First-principles data

1. Ag2NiGaF8 (space group Cmmm), (010) surface, 3.7 Å film: r²SCAN D(E) averaged from about 0.2 eV below to about 0.2 eV above EF 0.303 states/eV per atom, maximum local spin moment 1.496 μ_B
2. Y2Cu2O5 (space group C2/m), (100)-oriented surface, slab thickness = 11.5 Å: PBEsol+DMFT (remark: doubtful: the run may have ended in a false, metastable or unconverged electronic or spin state) largest lasting magnetic moment of any d shell in the paramagnetic regime 0.691 μ_B, instantaneous d-shell moment (maximum over sites) 0.912 μ_B
3. A15 Nb3Ir, substitutional tantalum impurity at the iridium site, 1 out of 8: TM D(E) averaged from about 0.4 eV below to about 0.4 eV above EF 0.753 states/eV per atom
4. YScSn (space group P4/nmm): GGA-PBEsol D(E) averaged from about 0.2 eV below to about 0.2 eV above EF 1.038 states/eV per atom, modulus of rigidity (Hill average) 39.52 GPa, Hill-averaged Young's modulus 99.72 GPa, single-crystal elastic constant C11 98.91 GPa, single-crystal elastic constant C12 63.59 GPa, single-crystal elastic constant C13 36.41 GPa
5. Ta2WMoN4 (space group P2/m), neutral Ta vacancy (site 2 of 2), 32-atom cell: DFT-LDA D(E) averaged from about 0.4 eV below to about 0.4 eV above EF 0.359 states/eV per atom
6. NiNbO4 (space group C2/m), (001)-oriented surface, slab thickness = 12.2 Å: PBEsol+DMFT largest lasting magnetic moment of any d shell in the paramagnetic regime 1.335 μ_B, instantaneous d-shell moment (maximum over sites) 1.592 μ_B
7. Y4Ag (space group I4/mmm), neutral yttrium-site vacancy (4-fold site), silver-rich, 25 atoms/cell: GGA-PBEsol formation enthalpy 1.70 eV
8. Co6BGe2 (space group P-62m), neutral antisite cobalt on the germanium sublattice, 27-atom supercell: r2SCAN+rVV10 D(E) averaged from about 0.4 eV below to about 0.4 eV above EF 0.787 states/eV per atom, electron spin polarization in an energy window around EF -68.11 %, total spin magnetic moment of the cell 26.21 μ_B, maximum local spin moment 1.913 μ_B
9. AsTe2 (space group C2/m), substitutional bromine impurity at the tellurium site (3-fold site), 1 out of 24: r²SCAN (remark: doubtful: the cell's symmetry or starting geometry may have kept it from a lower structure) cell length a 15.24 Å, lattice parameter b 4.080 Å, c 6.204 Å
10. YScIrNi (space group F-43m), (110)-oriented surface, slab thickness = 9.2 Å: HISS D(E) averaged from about 0.2 eV below to about 0.2 eV above EF 0.401 states/eV per atom
11. TiMnSb (space group P4/nmm): GAM D(E) averaged from about 0.2 eV below to about 0.2 eV above EF 0.603 states/eV per atom, modulus of rigidity (Hill average) 42.92 GPa, Hill-averaged Young's modulus 111.1 GPa, single-crystal elastic constant C11 175.7 GPa, single-crystal elastic constant C12 53.79 GPa, single-crystal elastic constant C13 46.13 GPa
12. PdAl2 (space group Fm-3m), Zr substituting for Al, 1 in 16: r2SCAN+D3(BJ)-ATM substitution energy E_sub 0.75 eV
13. MoTe2 (space group P-6m2), 2D sheet, number of layers: 2: OFR2 (remark: doubtful) harmonic mean of the directional hole effective masses 4.216 m₀
14. Li2AgMnCl6 (space group P1), neutral Mn-on-Li antisite (site 2 of 2), 30-atom cell: r²SCAN average outward relaxation of the first-neighbor shell around the defect -0.060 Å, maximum change in position of a host atom 0.275 Å
15. Cu4Zn3Al2 (space group P-3m1), (10-10) surface, 14.3 Å film: GGA-PBEsol (remark: doubtful: the cells may differ in a second way, such as a distortion that only some of them made, so their differences needn't come from the stated change) D(E) averaged from about 0.2 eV below to about 0.2 eV above EF 0.303 states/eV per atom
16. RhPt3In (space group Cmcm), (001)-oriented surface, slab thickness = 7.9 Å: r2SCAN+D3(BJ)-ATM surface energy γ 2.07 J/m2
17. CrCo (space group Pmma): MEAM (force field) volume 11.3 Å³ per atom
18. CsGeBiBr6 (space group P312), (11-20)-oriented surface, slab thickness = 3.6 Å: GGA-PBEsol surface energy γ 0.15 J/m2
19. BaCoO3 (space group Cmcm): r2SCAN+rVV10 volume 14.7 Å³ per atom [measured: BaCoO3 (P-6m2): volume = 13.11 Å³/atom (diffraction)]
20. TaPd2 (space group Immm), substitutional lead impurity at the palladium site, 1 out of 18: r2SCAN+rVV10 D(E) averaged from about 0.4 eV below to about 0.4 eV above EF 0.510 states/eV per atom
21. CaCdPH (space group P63mc): r2SCAN+D3(BJ)-ATM harmonic mean of the directional hole effective masses 0.657 m₀
22. Pd2AgSn (space group P4/mmm), Zn substituting for Pd, 1 in 16: GGA-PBEsol D(E) averaged from about 0.4 eV below to about 0.4 eV above EF 0.457 states/eV per atom
23. Ru2Co2NiAl5 (space group R-3m), (11-20)-oriented surface, slab thickness = 8.2 Å: DFT-LDA (remark: doubtful: it includes the strain energy of another functional's geometry) surface energy γ 2.55 J/m2
24. RbNaCdO2, (001) film, about 7 Å thick (on the ordered crystal's own axes), with Tl for the outermost Rb: HSE CBM depth below vacuum 1.96 eV
25. Ga2Al2PSb3 (space group Cm), (010)-oriented surface, slab thickness = 8.4 Å: HSE surface energy γ 0.57 J/m2
26. PdCuZnAl (space group P4mm), (110)-oriented surface, slab thickness = 12.9 Å: r²SCAN (remark: doubtful) D(E) averaged from about 0.2 eV below to about 0.2 eV above EF 0.299 states/eV per atom
27. PbCdSn2Te4 (space group C2/m): HSE (remark: doubtful: it includes the strain energy of another functional's geometry) formation energy per atom -0.34 eV per atom
28. Ca2MgCu4Si3 (space group C222), substitutional titanium impurity at the calcium site, 1 out of 6: r2SCAN+SOC D(E) averaged from about 0.4 eV below to about 0.4 eV above EF 0.417 states/eV per atom
29. SnZrS3 (space group Pnma), (010) surface, 5.5 Å film: HSE calculated direct band gap 2.469 eV [measured: bulk SnZrS3 (Pnma): band gap = 1.21 eV (powder, optical measurement)]
30. Ti3Pd5 (space group Ibam), neutral carbon in an interstitial position, 32-atom supercell: r2SCAN+D3(BJ)-ATM D(E) averaged from about 0.4 eV below to about 0.4 eV above EF 0.680 states/eV per atom
31. MnNi3S4 (space group P-43m), substitutional arsenic impurity at the sulfur site, 1 out of 16: GGA-PBEsol D(E) averaged from about 0.4 eV below to about 0.4 eV above EF 0.608 states/eV per atom
32. NiPt, (001) film, about 8 Å thick, with Ru for the outermost Ni: PBEsol+DMFT largest lasting magnetic moment of any d shell in the paramagnetic regime 0.697 μ_B, instantaneous d-shell moment (maximum over sites) 1.744 μ_B, quasiparticle mass enhancement 1.516